First-principles data

Task: estimate the r2SCAN result for Nb2Ta2CN3 (P3m1).
Answer: average volume per atom 11 Å³/atom

Task: estimate the PBEsol result for Li7TaO6 (No. 146) (+2.4% equibiaxial strain in (0001)).
Answer: average volume per atom 9 Å³/atom

Q: What does HSE06 give for Ga3Sb3Te4Se2 (P-1)?
A: The average volume per atom is 28 Å³/atom.

Task: estimate the SCAN+rVV10 result for Hf3AuAl3Si2 (P-62m).
Answer: average volume per atom 17 Å³/atom

Task: estimate the optPBE-vdW result for Ba2Ga3Si (No. 187).
Answer: average volume per atom 28 Å³/atom

Q: What does BEEF-vdW give for Nb3Se2Te4 (No. 156) (external pressure of 2 GPa)?
A: The average volume per atom is 26 Å³/atom.

Task: estimate the PBEsol result for Ti6IrBi (Pm-3).
Answer: average volume per atom 16 Å³/atom

Task: estimate the MS-PBEl result for SrAuSb (P-6m2).
Answer: average volume per atom 29 Å³/atom
In the lab, SrAuSb (P63/mmc) shows a volume of 27.40 Å³/atom (diffraction).

Task: estimate the SevenNet-l3i5 (machine-learned potential) result for Cs2Sr2PBi (P4mm) (+1.5% biaxial strain in the (100) plane).
Answer: average volume per atom 47 Å³/atom

Task: estimate the rVV10 result for Si3GeTe4I4 (No. 1).
Answer: average volume per atom 36 Å³/atom

Q: What does PBEsol give for RbTlI2O6 (No. 6)?
A: The average volume per atom is 18 Å³/atom.

Task: estimate the MACE-MPA-0 (machine-learned potential) result for GeBiO2I (No. 107).
Answer: average volume per atom 21 Å³/atom

Q: What does CHGNet 0.3.0 (machine-learned potential) give for ordered Hg0.25Cd0.75Te (No. 38)?
A: The average volume per atom is 37 Å³/atom.

Q: What does PET-OMat-S (machine-learned potential) give for Mg3Sc4Zr (P4/mmm)?
A: The average volume per atom is 24 Å³/atom.

Q: What does MACE-MPA-0 (machine-learned potential) give for Sn2SiGeSe6 (No. 146)?
A: The average volume per atom is 25 Å³/atom.

Task: estimate the PBEsol result for Hf2Si3C5 (No. 119).
Answer: average volume per atom 12 Å³/atom

Q: What does r2SCAN give for Ag3SbO4 (No. 218) (-2% uniaxial deformation along [110])?
A: The average volume per atom is 15 Å³/atom.

Task: estimate the AM05 result for InGa2AlAs4 (No. 160).
Answer: average volume per atom 24 Å³/atom

Q: What does MACE-MPA-0+D3(BJ) (machine-learned potential) give for LiGaSi2O6 (No. 21)?
A: The average volume per atom is 14 Å³/atom.
When LiGaSi2O6 (P21/c) is measured, the volume is 10.03 Å³/atom (125 K, diffraction).

Q: What does r²SCAN+rVV10 give for CaScAg2Pb2 (No. 164)?
A: The average volume per atom is 24 Å³/atom.

Q: What does HSE06 give for orthorhombic VIr (-0.5% uniaxial deformation along [100])?
A: The average volume per atom is 13 Å³/atom.
In the lab, unstrained VIr (Cmmm) shows a volume of 13.67 Å³/atom (diffraction).

Q: What does HSE12s+SOC give for WPd2In (No. 123)?
A: The average volume per atom is 16 Å³/atom.

Task: estimate the PBEsol result for KRbMg2As2 (No. 99).
Answer: average volume per atom 27 Å³/atom

Q: What does optB88-vdW give for SnSi3Ge4 (P3m1) (at 1.5 GPa)?
A: The average volume per atom is 24 Å³/atom.

Task: estimate the r2SCAN result for Zr2Ga (No. 194).
Answer: average volume per atom 20 Å³/atom
Measurements on Zr2Ga (I4/mcm) find a volume of 20.39 Å³/atom (diffraction).

Task: estimate the PBEsol result for SnGe4Si (No. 44) (external pressure of 3 GPa).
Answer: average volume per atom 23 Å³/atom

Task: estimate the PBEsol result for Ca2Cu (No. 139).
Answer: average volume per atom 27 Å³/atom

Task: estimate the WC result for KNaTiF6 (P312).
Answer: average volume per atom 17 Å³/atom

Task: estimate the SG4 result for BaRhIrGa2 (No. 119).
Answer: average volume per atom 20 Å³/atom

Task: estimate the LDA result for ZrTiGe (No. 139).
Answer: average volume per atom 17 Å³/atom

Task: estimate the PBEsol result for CdGaAsS (No. 160) (+1% equibiaxial strain in (0001)).
Answer: average volume per atom 24 Å³/atom

Task: estimate the optPBE-vdW result for AlB2N3 (No. 44) (-0.5% uniaxial deformation along [010]).
Answer: average volume per atom 7 Å³/atom